Cd3 Mg1 S6 Zn2 (space group P3m1), at the lattice parameters of MgCd<sub>3</sub>Zn<sub>2</sub>Se<sub>6</sub> by DFT-PBEsol → elastic stiffness c13 14.40 GPa, elastic stiffness c33 73.17 GPa, elastic stiffness c44 19.17 GPa, Poisson's ratio (Voigt–Reuss–Hill average) 0.234, longitudinal acoustic velocity (polycrystalline average) 4.071 km s⁻¹, polycrystalline shear wave velocity 2.400 km s⁻¹
S7 Sn4 Te1 (space group P3m1) by rVV10 → Hill shear modulus 18.32 GPa, Young's modulus (Voigt–Reuss–Hill average) 46.46 GPa, elastic stiffness c11 102.8 GPa, elastic stiffness c12 30.70 GPa, elastic stiffness c13 16.73 GPa
NaZnPbSb (space group F-43m) by vdW-DF3-opt2 → longitudinal acoustic velocity (polycrystalline average) 2.552 km s⁻¹, polycrystalline shear wave velocity 0.936 km s⁻¹, elastic Debye temperature θ<sub>D</sub> 105.8 K
Au2 Ca4 O1 (space group P2<sub>1</sub>/m) by vdW-DF-C09 (remark: doubtful: it includes the strain energy of another functional's geometry) → enthalpy of formation -1.28 eV/atom
NaAu3ZrSe2S2 (space group Cmm2) by r2SCAN0+SOC → calculated E<sub>g</sub> (direct) 1.847 eV, median of the optical transition energies 5.853 eV
Ga2 Pb1 Pt2 (space group P6<sub>3</sub>/mmc) by BEEF-vdW → calculated band gap 0.00 eV
In1 Li1 Se3 Zn1 (space group Cm) by DFT-PBEsol → Hill shear modulus 16.85 GPa, Young's modulus (Voigt–Reuss–Hill average) 44.45 GPa, Poisson's ratio (Voigt–Reuss–Hill average) 0.319, longitudinal acoustic velocity (polycrystalline average) 3.644 km s⁻¹, polycrystalline shear wave velocity 1.879 km s⁻¹
Cd1 Pb3 Se4 (space group Amm2), at the lattice parameters of Pb<sub>3</sub>CdS<sub>4</sub> by B1WC → calculated band gap 0.51 eV
F6 Sb1 Tl1 (space group R-3m), input structure in space group C2/m by DFT-PBEsol → bulk modulus B<sub>0</sub> 19 GPa
Al4InGaP4As2 (space group Cm), +4.5% uniaxial strain along [001] by DFT-PBEsol → average electron effective mass 0.34 mₑ
Mo2 Ru1 (space group P-3m1) by r2SCAN+rVV10 → enthalpy of formation 0.19 eV/atom
Ta5Fe (space group P4/mmm) by DFT-PBEsol → density of electronic states g(E) within roughly 0.2 eV on either side of the Fermi level 0.821 states/eV per atom, spin polarization around the Fermi energy 5.24 %, Hill shear modulus 69.13 GPa, Young's modulus (Voigt–Reuss–Hill average) 187.5 GPa, elastic stiffness c11 305.5 GPa, elastic stiffness c12 186.4 GPa
Ga1 N6 Sc5 (space group C2/m) by MS1 (remark: doubtful) → average electron effective mass 0.33 mₑ
Ag1 Mg5 Rh1 (space group P4/mmm) by PBEsol+DMFT → max. long-lived d moment (PM state) 0.032 μB, highest instantaneous on-site magnetic moment of the d electrons 0.851 μB, quasiparticle mass enhancement 1.013
TaNbVN3 (space group P3m1), +1.5% biaxial strain in the (0001) plane by r2SCAN-L → volume per atom 10.5 Å3/atom
O2 Zr1 (space group P4<sub>2</sub>/nmc), shear strain of +0.75% between the [100] and [001] directions by DFT-PBEsol (remark: doubtful) → harmonic average of the effective mass of holes over crystal directions 1.534 mₑ
Cs3 F6 Tb1 (space group Fm-3m) by DFT-r2SCAN → volume per atom 24.8 Å3/atom; vs experiment: volume = 23.53 Å³/atom (diffraction)
Fe2 Sn3 V1 (space group Cmmm) by PET-OMat-S (machine-learned potential) → volume per atom 18.8 Å3/atom
CoPd2PtTe6 (space group R-3), at 1 GPa by HSE12s → calculated band gap 0.00 eV
As1 In8 N2 P3 Sb2 (space group C2) by DFT-PBEsol → enthalpy of formation -0.05 eV/atom
Co1 Ni3 (space group P-6m2), +0.5% equibiaxial strain in (0001) by DFT (LDA) → calculated band gap 0.00 eV
Au1 Bi1 Li2 (space group Cmcm) by PET-OMat-S (machine-learned potential) → enthalpy of formation -0.42 eV/atom
CrAu2 (space group I4/mmm), -1.2% uniaxial strain along [001] by r2SCAN+rVV10 → volume per atom 16.6 Å3/atom
Br1 In1 (space group Pm-3m) by GW (G0W0 from HSE06) → calculated E<sub>g</sub> (direct) 2.241 eV; vs experiment: Br1 In1 (Cmcm): smallest direct gap = 2.33 eV (2 K, polarised reflection)
Ag2 Cu1 Mn3 (space group Pm) by GAM → net magnetic moment μ 0.66 μB/atom
In1 Se1 (space group C2/m), under uniaxial strain of -2% in the [100] direction by rSCAN → calculated band gap 1.39 eV; vs experiment: unstrained In1 Se1 (phase not stated): band gap = 1.26 eV
As2 Ba1 Cu4 (space group R-3m), +0.8% equibiaxial strain in (0001) by DFT-r2SCAN → volume per atom 18.1 Å3/atom; vs experiment: unstrained As2 Ba1 Cu4 (R-3m): volume = 18.09 Å³/atom (diffraction)
RuIrCu2Al2 (space group Fmm2) by PET-OMat-S (machine-learned potential) → volume per atom 13.9 Å3/atom
Au1 Ir2 Zr1 (space group P4/mmm) by DFT-r2SCAN → density of electronic states g(E) within roughly 0.2 eV on either side of the Fermi level 0.734 states/eV per atom, Fermi velocity averaged over the Fermi surface 3.448 10⁵ m/s
LaMnSbO6 (space group P312), at 3 GPa by PBEsol+U → volume per atom 12.9 Å3/atom
C1 Si8 Sn1 (space group R3m) by DFT (LDA) → density of electronic states g(E) within roughly 0.2 eV on either side of the Fermi level 0.112 states/eV per atom
As1 Ga1 In4 Sb4 (space group R3m) by DFT-r2SCAN → ρ<sub>calc</sub> 5.527 g/cc, nearest-neighbor distance averaged over all atoms 2.744 angstrom, length of lattice vector a 4.525 angstrom, c-axis length 55.45 angstrom, average of the 4 shortest interatomic distances from the In site 2.797 angstrom